{"formula": "ordered Ga0.5Al0.5N", "sg": "P4/mmm", "case": "uniaxially strained by +1.5% along [100]", "xc": "SCAN0", "calculated band gap [eV]": 3.48}
{"formula": "ZrCa6Se8", "sg": "Fm-3m", "xc": "HISS", "calculated band gap [eV]": 2.95}
{"formula": "Al2ZnZr", "sg": "P4/mmm", "xc": "optB88-vdW", "calculated band gap [eV]": 0.00}
{"formula": "Ga3AlNSb3", "sg": "Pm", "xc": "SOGGA11", "calculated band gap [eV]": 0.00}
{"formula": "Rb2Ra2SO2", "sg": "C2/m", "xc": "HSE06", "calculated band gap [eV]": 1.95}
{"formula": "MoTa2Se4Te2", "sg": "P3m1", "xc": "optB88-vdW", "calculated band gap [eV]": 0.00}
{"formula": "SrKI3", "sg": "Cmcm", "xc": "SCAN", "calculated band gap [eV]": 4.24}
{"formula": "Ga2CdO4", "sg": "Fd-3m", "case": "fixed ZnGa2O4 cell", "xc": "PBEsol", "calculated band gap [eV]": 2.26, "experimental value": "unstrained Ga2CdO4 (Fd-3m): band gap 3.5 eV (powder, diffuse reflectance)"}
{"formula": "CaCl2-type PtO2", "case": "uniaxial ε_[001] = -4.5%, ε⊥ = 0", "xc": "HSE06", "calculated band gap [eV]": 2.24, "experimental value": "PtO2 (P-3m1): band gap 1.8 eV (nanostructure, quoted from Jin et al.)"}
{"formula": "Mo5TiGe2", "sg": "P-4m2", "xc": "MS-B86bl", "calculated band gap [eV]": 0.00}
{"formula": "Pb2Y", "sg": "Cmcm", "xc": "HSE06", "calculated band gap [eV]": 0.00}
{"formula": "RhZrTi4", "sg": "P4/mmm", "xc": "HSE06", "calculated band gap [eV]": 0.00}
{"formula": "velikite (SnHgCu2S4)", "case": "+1.5% (001) biaxial strain", "xc": "LDA", "calculated band gap [eV]": 0.00, "experimental value": "unstrained SnHgCu2S4 (I-42m): band gap 0.9 eV (powder, diffuse reflectance)"}
{"formula": "YCsS2", "sg": "R-3m", "xc": "PBEsol+SOC", "calculated band gap [eV]": 1.92}
{"formula": "Mg2AsH", "sg": "R-3m", "case": "fixed Mg2PH cell", "xc": "HSE12", "calculated band gap [eV]": 2.47}
{"formula": "PbCaS2", "sg": "R-3m", "xc": "PBEsol", "calculated band gap [eV]": 1.61}